First-principles data

Si$_{3}$CGe$_{2}$ in P3m1 (-1% biaxial strain in the (10-10) plane) was studied in GFN1-xTB (tight binding), where its average volume per atom equals 19.9 Å^3/atom.

Within PBEsol, ordered Hf$_{0.25}$Zr$_{0.75}$O$_{2}$ in Amm2 is found to have an a-axis lattice constant of 3.579 Å, a b-axis lattice constant of 7.155 Å, a unit-cell parameter c of 10.33 Å, a density ρ of 7.285 g cm⁻³, a mean NN distance of 2.071 Å and a shortest bond length from Hf to its first coordination sphere of 2.061 Å.

Within PBEsol, ordered CdSe$_{0.5}$Te$_{0.5}$ in P$\bar{4}$m2 (-0.8% biaxial strain in the (001) plane) (remark: without LO-TO splitting) is found to have a highest optical phonon frequency at Γ of 170 1/cm.

Within MACE-MPA-0 (machine-learned potential), YLaSb2Te2 in P4mm (remark: without LO-TO splitting) is found to have a highest optical phonon frequency at Γ of 131 1/cm.

Within PBE, Zr$_{2}$NbGe$_{6}$ in C222 is found to have a density ρ of 7.436 g cm⁻³, a mean NN distance of 2.735 Å, an a-axis lattice constant of 5.103 Å, a b-axis lattice constant of 8.891 Å, a unit-cell parameter c of 7.000 Å and a ⟨d⟩ from the Zr site to its 10 NNs of 2.887 Å.

Within LAK, Na$_{2}$MgSe$_{2}$ in Ibam (+2.4% uniaxial strain along [001]) is found to have a theoretical band-gap energy of 3.14 eV.

InSbNi$_{2}$O$_{6}$ in R3 (-3% biaxial strain in the (0001) plane, other dimensions held) was studied in PBE+U, where its magnetic moment per atom equals 0.00 μB/atom.

Measurements on MgGeN2 (Pna21) find a = 5.502, b = 6.625, c = 5.184 Å (293 K, powder XRD, on the paper's own axes). Measurements on unstrained MgGeN2 (Pna21) find a density of 4.41 g/cm³ (X-ray density, X-ray powder diffraction). orthorhombic MgGeN2 in Pna21 (+1% uniaxial strain along [010]) was studied in PBEsol, where its a-axis lattice constant equals 5.477 Å, its b-axis lattice constant equals 6.686 Å, its unit-cell parameter c equals 5.160 Å, its density ρ equals 4.392 g cm⁻³, its mean NN distance equals 1.916 Å and its shortest bond length from Ge to its first coordination sphere equals 1.855 Å.

Within PBEsol, NaBiS2 in R-3m (+0.8% biaxial strain in the (0001) plane) is found to have an average volume per atom of 23.6 Å^3/atom.

ZrTi$_{2}$N$_{3}$ in Immm (+0.5% biaxial strain in the (010) plane) was studied in PBE, where its theoretical band-gap energy equals 0.00 eV.

Within LDA, ordered Hf$_{0.5}$Zr$_{0.25}$Ti$_{0.25}$O$_{2}$ in P$\bar{4}$m2 (+2.4% biaxial strain in the (001) plane) (remark: doubtful) is found to have a distance from zirconium to the furthest atom in its first coordination sphere of 2.131 Å.

Within PBE+D3(BJ), Cd3S2Se in P3m1 is found to have a theoretical band-gap energy of 0.74 eV.

In$_{2}$AlSb$_{3}$ in Imm2 (on the lattice of Ga2AlSb3) was studied in PBE, where its minimum optical phonon frequency ω$_{min}$ at the Γ point (imaginary modes negative) equals 28.13 1/cm.

Within PET-MAD-S 1.6 (machine-learned potential), SrPd$_{2}$AsGe in I4mm is found to have an average volume per atom of 19.9 Å^3/atom.

A sheet of PbBr2 was studied in PBE0@PBE, where its EA equals 3.57 eV.

A sheet of VSe2 (+2% biaxial strain in its plane) was studied in PBEsol, where its largest single-site spin moment (m$_{max}$) equals 0.942 Bohr magnetons, its strain-induced change in total energy equals 8.176 meV/atom and its mean in-plane 2D stress (positive = tensile) equals 2.186 N/m.

Na$_{2}$SnAs$_{2}$ in Ibam was studied in PET-MAD-S 1.6 (machine-learned potential), where its minimum optical phonon frequency ω$_{min}$ at the Γ point (imaginary modes negative) equals -33.70 1/cm.

Measurements on unstrained AgCl (Fm-3m) find a band gap of 3.2 eV (298 K). Within HSE06@PBE, silver(I) chloride in Fm$\bar{3}$m (on the lattice of AgBr) is found to have a theoretical band-gap energy of 2.43 eV.

Within TPSS, ZrPt$_{6}$Si$_{6}$ in P6/mmm is found to have a density of states within about 0.4 eV of the Fermi energy of 0.491 states/eV per atom.

Within WC, Ti$_{3}$Zn in Pmm2 is found to have a density of states within about 0.2 eV of the Fermi energy of 1.033 states/eV per atom and a Fermi velocity averaged over the Fermi surface of 1.513 10⁵ m/s.

marcasite-type RuSb2 in Pnnm was studied in r2SCAN, where its bulk modulus equals 127 GPa.

Within PET-OMat-S (machine-learned potential), PtAg3 in Pnnm is found to have a minimum optical phonon frequency ω$_{min}$ at the Γ point (imaginary modes negative) of 45.90 1/cm.

La$_{3}$FeAl$_{2}$O$_{9}$ in P4/mmm was studied in PBEsol, where its magnetic moment per atom equals 0.15 μB/atom.

Within r2SCAN+rVV10, TaPtS$_{4}$ in P2/m (remark: doubtful: it includes the strain energy of another functional's geometry) is found to have a ΔE$_{f}$ of -0.76 eV per atom.